First-principles data

Experiment gives Fe0.5Ni0.5 (alloy, Fm-3m) a saturation moment per atom of 1.69 μB (experimental value quoted from Swartzendruber et al.).
Q: What does PBEsol give for FeNi (space group R3̄m, #166)?
A: The net magnetic moment μ is 1.5 μB/atom.

Task: estimate the vdW-DF-cx result for CoPd₂Ni₃ (space group Amm2, #38).
Answer: net magnetic moment μ 0.8 μB/atom

Task: estimate the revTPSS result for KNiP₃O₉ (space group R3, #146).
Answer: net magnetic moment μ 0.1 μB/atom

In experiments on unstrained Fe5Co4Ni (alloy, Im-3m), the saturation moment per atom is 2.126 μB (300 K, VSM saturation at room temperature).
Task: estimate the PBEsol result for Fe5Co4Ni (space group R-3m) (+2.25% biaxial strain in the (0001) plane).
Answer: net magnetic moment μ 2.1 μB/atom